DFT results

Crystal  Space group  System  Functional  Remark  Result  experimental value
V3Se2  I4/mmm, #139  -  rVV10  -  calculated density 6.044 g cm⁻³; average distance from each atom to its closest neighbor 2.590 Å; length of lattice vector a 3.198 Å; c 16.70 Å; mean distance between the V site and its first-shell neighbors 2.769 Å  -
NiGaAs  F-43m, #216  -  PBEsol  -  bulk modulus 123 GPa  -
Sr2Pb  Fm-3m, #225  -  SCAN  -  me* 0.11 m_e  -
In3Al2N2P3  R3m, #160  +1.2% uniaxial strain along [1-100]  HSE06  -  energy difference ΔE with respect to the unstrained lattice 1.046 meV/atom; uniaxial stress (tension positive) 1.546 GPa  -
Cu3Au-type Pt3Sn  -  -  mBEEF  -  V/N 15.7 Å^3/atom  volume 16.00 Å³/atom (diffraction)
LuScAl2O6  R3, #146  -  r²SCAN+D3(BJ)-ATM  -  V/N 9.9 Å^3/atom  -
Co4Mn3NiB4  Amm2, #38  -  r2SCAN  doubtful  average bond length from Mn to its 15 closest atoms 2.490 Å  -
HfSnSe2Te2  P-3m1, #164  -1.2% uniaxial strain along [0001]  rev-vdW-DF2  without LO-TO splitting  highest Γ-point phonon frequency 232 cm-1  -
orthorhombic LaYO3  Pnma  +2.4% biaxial strain in the (001) plane  evGW0@PBEsol  -  calculated direct gap Eg,dir 7.889 eV  -
In2Se  P-3m1  -1.5% biaxial strain in the (11-20) plane, other dimensions held  MACE-MPA-0 (machine-learned potential)  without LO-TO splitting  highest Γ-point phonon frequency 104 cm-1  -
CdPb3S3Se  R3m  -  PBEsol  -  formation energy per atom -0.54 eV per atom  -
rutile HfO2  P42/mnm  +1% biaxial strain in the (001) plane  r2SCAN  -  V/N 12.6 Å^3/atom  unstrained HfO2 (P21/c): volume 11.53 Å³/atom (diffraction)